Simulation summary

When layered hexagonal Al₀.₇₅Sc₀.₂₅N alloyed with Y (16.7% of the cation sublattice), flat layers imposed (lattice-matched in plane to wurtzite (0001), biaxially strained by +3%, one SQS supercell (Al₂₈Sc₁₂Y₈N₄₈)) is calculated with PBEsol (remark: not checked against measurements), the unit-cell dimension a is 3.459 angstrom and the c is 4.478 angstrom. When Ga₀.₇₅Sc₀.₂₅N in the NaCl (B1) structure containing 16.7% yttrium on the metal sites (zero pressure, one Ga₂₈Sc₁₂Y₈N₄₈ SQS) is calculated with PBEsol (remark: not checked against measurements), the unit-cell dimension a is 4.432 angstrom. Measurements on TiAu (P4/nmm) find a = 3.335, c = 6.028 Å. When B11 TiAu (space group P4/nmm) is calculated with RPBE, the length of lattice vector a is 3.376 angstrom and the lattice constant c is 6.175 angstrom. When CuLuAs₂ (space group P4/nmm) is calculated with r2SCAN, the length of lattice vector a is 3.832 angstrom and the lattice constant c is 9.737 angstrom. When Ga₀.₇₅Sc₀.₂₅N in the NaCl (B1) structure containing 12.5% yttrium on the metal sites (zero pressure, one Ga₃₀Sc₁₂Y₆N₄₈ SQS) is calculated with r2SCAN+rVV10 (remark: not checked against measurements), the unit-cell dimension a is 4.411 angstrom. When polar o-HfO₂ with 6.25% of the cations replaced by Ti (zero pressure, one Hf₃₀Ti₂O₆₄ SQS) is calculated with PBEsol (remark: not checked against measurements), the unit-cell dimension a is 5.219 angstrom, the b is 4.999 angstrom and the c is 5.028 angstrom. When Al₀.₈₃Sc₀.₁₇N in the NaCl (B1) structure containing 8.33% yttrium on the metal sites (zero pressure, one Al₃₆Sc₈Y₄N₄₈ SQS) is calculated with r2SCAN+rVV10 (remark: not checked against measurements), the unit-cell dimension a is 4.218 angstrom. We ran PBEsol on oxygen-deficient ferroelectric o-phase Hf₀.₂₅Zr₀.₇₅O₂ (Pca2_1), uncompensated, O-site vacancy fraction 1.56% (zero pressure, one Zr₂₄Hf₈O₆₃ SQS) (remark: not checked against measurements) and found that its unit-cell dimension a is 5.248 angstrom, its b is 5.043 angstrom and its c is 5.054 angstrom. We ran r2SCAN on Al₄Sr₁₀Si₆O (space group Immm) (a is the shortest and c the longest lattice vector) and found that its length of lattice vector a is 4.828 angstrom, its lattice constant b is 13.343 angstrom and its lattice constant c is 18.447 angstrom. When La-doped wurtzite Al₀.₇₅Sc₀.₂₅N with La on 16.7% of cation sites ((0001) film, 0% epitaxial strain, one Al₂₈Sc₁₂La₈N₄₈ SQS supercell) is calculated with r2SCAN (remark: not checked against measurements), the unit-cell dimension a is 3.370 angstrom and the c is 5.220 angstrom. When anatase-phase TiO₂ in which hafnium replaces 1 of the titanium atoms in 8 formula units ((101) film at -2% biaxial strain, space group Cm, the ideal anatase cell's axes) is calculated with r2SCAN+rVV10 (remark: not checked against measurements), the length of lattice vector a is 3.841 angstrom, the lattice constant b is 3.724 angstrom, the lattice constant c is 9.605 angstrom, the unit-cell volume per formula unit (V/Z) is 34.31 Å³ and the greatest deviation of any interaxial angle from 90° is 2.5 degrees. We ran LDA on layered hexagonal Al₀.₈₃Sc₀.₁₇N alloyed with Gd (12.5% of the cation sublattice), flat layers imposed (zero pressure, one Al₃₄Sc₈Gd₆N₄₈ SQS) (remark: not checked against measurements) and found that its unit-cell dimension a is 3.434 angstrom and its c is 4.324 angstrom.